According to r2SCAN meta-GGA, ScS (Fm-3m) (using the LaS cell parameters) has an electronic density of states near the Fermi level (within about 0.2 eV) of 0.943 states/eV per atom and a mean Fermi velocity ⟨v_F⟩ of 4.509 10⁵ m/s.
At the SCAN level, HfTiSiGe (Pmm2) (under an applied pressure of 6 GPa) shows an electronic density of states near the Fermi level (within about 0.2 eV) of 0.474 states/eV per atom.
According to LAK, MgO2 (I4_1/amd) has an electronic density of states near the Fermi level (within about 0.2 eV) of 1.418 states/eV per atom.
At the DFT (PBEsol) level, WReO6 (P4/mmm) (using the WMoO6 cell parameters) shows an electronic density of states near the Fermi level (within about 0.2 eV) of 0.168 states/eV per atom.
Experimentally, CoTi (Pm-3m) has a shear modulus of 54 GPa, a Young's modulus of 143 GPa and a C11 of 203 GPa (rectangular parallelepiped resonance). At the DFT (PBEsol) level, B2 CoTi (Pm-3m) (remark: doubtful) shows an electronic density of states near the Fermi level (within about 0.2 eV) of 1.006 states/eV per atom, a near-E_F spin polarization of 22.11 %, a G_H of 59.93 GPa, an E_VRH of 161.9 GPa and an elastic stiffness c11 of 245.2 GPa.
According to DFT (PBEsol), CuScTe2 (R-3m) (remark: doubtful) has an electronic density of states near the Fermi level (within about 0.2 eV) of 0.132 states/eV per atom.
According to vdW-DF2, Mn2NiAg (P4/mmm) has an electronic density of states near the Fermi level (within about 0.2 eV) of 0.662 states/eV per atom, a mean Fermi velocity ⟨v_F⟩ of 3.539 10⁵ m/s, a near-E_F spin polarization of -59.52 % and a maximum local spin moment of 3.692 μB.
At the r2SCAN meta-GGA level, L12 YAl3 (Pm-3m) shows an electronic density of states near the Fermi level (within about 0.2 eV) of 0.280 states/eV per atom, a mean Fermi velocity ⟨v_F⟩ of 8.708 10⁵ m/s, a G_H of 69.03 GPa, an E_VRH of 161.4 GPa, an elastic stiffness c11 of 171.1 GPa and an elastic stiffness c12 of 36.29 GPa.
At the DFT-LDA level, MoVS4 (P-6m2) shows an electronic density of states near the Fermi level (within about 0.2 eV) of 0.513 states/eV per atom and a maximum local spin moment of 0.000 μB.
According to revTPSS, TiWN (P3m1) (uniaxial ε_[0001] = +3%, ε_⊥ = 0) has an electronic density of states near the Fermi level (within about 0.2 eV) of 0.455 states/eV per atom and a mean Fermi velocity ⟨v_F⟩ of 5.126 10⁵ m/s.
According to DFT-LDA, CdGeO2Br2 (Pmm2) (at 1.5 GPa) (remark: doubtful) has an electronic density of states near the Fermi level (within about 0.2 eV) of 0.043 states/eV per atom.
At the DFT-LDA level, CoNiO3 (R-3) (ε_biax = -3% in the (0001) plane) shows an electronic density of states near the Fermi level (within about 0.2 eV) of 0.453 states/eV per atom, a near-E_F spin polarization of 74.09 % and a maximum local spin moment of 0.720 μB.